- aluminum nitride (AlN) (space group F-43m): r2SCAN polycrystalline longitudinal sound velocity 10.89 km/s, isotropic aggregate V_S 6.366 km/s, Θ_D (elastic) 961.9 K; vs lab value: AlN (P63mc): longitudinal speed of sound 10.72 km/s (ceramic, hot pressed, 2 um grains, 1% voids), Debye temperature 1150 K (298 K); AlN (wurtzite, P63mc): transverse speed of sound 6333 m/s
- niobium tungsten vanadium oxide (Nb2WVO8) (space group Cmm2): PBEsol (remark: not the ground state) polycrystalline longitudinal sound velocity 7.641 km/s, isotropic aggregate V_S 3.990 km/s, Θ_D (elastic) 596.6 K
- AlAs2BIn2Sb2 (space group Amm2): PET-OMAD-S (machine-learned potential) polycrystalline longitudinal sound velocity 4.192 km/s, isotropic aggregate V_S 2.245 km/s, Θ_D (elastic) 253.9 K
- C3GeSi12 (space group R3): GFN1-xTB (tight binding) polycrystalline longitudinal sound velocity 7.500 km/s, isotropic aggregate V_S 3.641 km/s, Θ_D (elastic) 483.4 K
- rock salt InN (space group Fm-3m): PET-OMAD-S (machine-learned potential) polycrystalline longitudinal sound velocity 5.988 km/s, isotropic aggregate V_S 3.424 km/s, Θ_D (elastic) 487.1 K; vs lab value: InN (P63mc): Debye temperature 660 K (298 K)
- alpha-Al: optB88-vdW polycrystalline longitudinal sound velocity 5.702 km/s, isotropic aggregate V_S 2.413 km/s, Θ_D (elastic) 317.5 K; vs lab value: longitudinal speed of sound 6.32 km/s (at 5 MHz), transverse speed of sound 3.1 km/s (273 K), Debye temperature 428 K (low-temperature value)
- cubic InP (space group F-43m): PBE polycrystalline longitudinal sound velocity 4.703 km/s, isotropic aggregate V_S 2.614 km/s, Θ_D (elastic) 290.9 K; vs lab value: longitudinal speed of sound 5.13 km/s, transverse speed of sound 3.1 km/s (zincblende, 300 K), Debye temperature 420 K (cubic, 300 K)
- CoAg3 intermetallic (space group Pm-3m): PBEsol polycrystalline longitudinal sound velocity 4.134 km/s, isotropic aggregate V_S 1.860 km/s, Θ_D (elastic) 251.9 K
- AlAs3GaIn2Sb (space group Pmm2): PET-OMat-S (machine-learned potential) polycrystalline longitudinal sound velocity 4.219 km/s, isotropic aggregate V_S 2.385 km/s, Θ_D (elastic) 260.0 K
- B2 AlCo (space group Pm-3m): PBE polycrystalline longitudinal sound velocity 7.322 km/s, isotropic aggregate V_S 4.277 km/s, Θ_D (elastic) 624.0 K; vs lab value: Debye temperature 630 K (calorimetric, adiabatic low-temperature calorimetry)
- lanthanum yttrium niobium oxide (LaYNb2O8) (space group C2): PBEsol polycrystalline longitudinal sound velocity 6.143 km/s, isotropic aggregate V_S 3.200 km/s, Θ_D (elastic) 455.5 K
- iridium rhodium zinc germanide (IrRhZnGe) (space group F-43m): PET-OMat-S (machine-learned potential) polycrystalline longitudinal sound velocity 4.451 km/s, isotropic aggregate V_S 1.893 km/s, Θ_D (elastic) 263.7 K
- zinc blende CdTe: PBE polycrystalline longitudinal sound velocity 3.166 km/s, isotropic aggregate V_S 1.496 km/s, Θ_D (elastic) 151.2 K; vs lab value: longitudinal speed of sound 3.4 km/s (zincblende, 300 K), transverse speed of sound 1.7 km/s (zincblende, 300 K), Debye temperature 160 K (zincblende, calorimetric, low-temperature limit)
- CoCuAl2 intermetallic (space group P4/mmm): PBEsol polycrystalline longitudinal sound velocity 6.348 km/s, isotropic aggregate V_S 3.422 km/s, Θ_D (elastic) 496.0 K
- Al5As3InP3 (space group Cm): PET-OMat-S (machine-learned potential) polycrystalline longitudinal sound velocity 6.032 km/s, isotropic aggregate V_S 3.421 km/s, Θ_D (elastic) 398.0 K
- Al6Sb5P (space group Cm): MACE-MPA-0+D3(BJ) (machine-learned potential) polycrystalline longitudinal sound velocity 4.931 km/s, isotropic aggregate V_S 2.579 km/s, Θ_D (elastic) 285.8 K
- sodium barium strontium phosphide (Na3BaSr2P3) (space group Amm2): PBEsol polycrystalline longitudinal sound velocity 4.733 km/s, isotropic aggregate V_S 2.866 km/s, Θ_D (elastic) 319.8 K
- normal spinel Mg2O4Sn: MACE-MPA-0 (machine-learned potential) polycrystalline longitudinal sound velocity 7.103 km/s, isotropic aggregate V_S 3.789 km/s, Θ_D (elastic) 556.3 K; vs lab value: longitudinal speed of sound 6.83 km/s (spinel, polycrystal), transverse speed of sound 3.91 km/s (spinel, polycrystal)
- As2Ga6PSb3 (space group P31m): PET-OMat-S (machine-learned potential) polycrystalline longitudinal sound velocity 4.269 km/s, isotropic aggregate V_S 2.467 km/s, Θ_D (elastic) 273.9 K
- Si-I: LDA polycrystalline longitudinal sound velocity 8.654 km/s, isotropic aggregate V_S 5.130 km/s, Θ_D (elastic) 623.8 K; vs lab value: longitudinal speed of sound 9 km/s (anisotropic), transverse speed of sound 5.34 km/s, Debye temperature 640 K (bulk value)
- N4Na2PSb (space group I-4): LDA polycrystalline longitudinal sound velocity 6.239 km/s, isotropic aggregate V_S 3.453 km/s, Θ_D (elastic) 490.8 K
- CoCu intermetallic (space group P4/mmm): PBE polycrystalline longitudinal sound velocity 5.158 km/s, isotropic aggregate V_S 2.434 km/s, Θ_D (elastic) 361.5 K
- 3C-CSi (space group F-43m): MACE-MPA-0+D3(BJ) (machine-learned potential) polycrystalline longitudinal sound velocity 11.64 km/s, isotropic aggregate V_S 7.066 km/s, Θ_D (elastic) 1067 K; vs lab value: longitudinal speed of sound 11.2 km/s (cubic), Debye temperature 1200 K (3C, quoted as acoustic-phonon Debye temperature, approximate); CSi (phase not stated): transverse speed of sound 7700 m/s (ceramic, hot-pressed)
- potassium aluminum indium telluride (K2AlInTe4) (space group I-42m): PBE+D3(BJ) polycrystalline longitudinal sound velocity 2.978 km/s, isotropic aggregate V_S 1.756 km/s, Θ_D (elastic) 181.8 K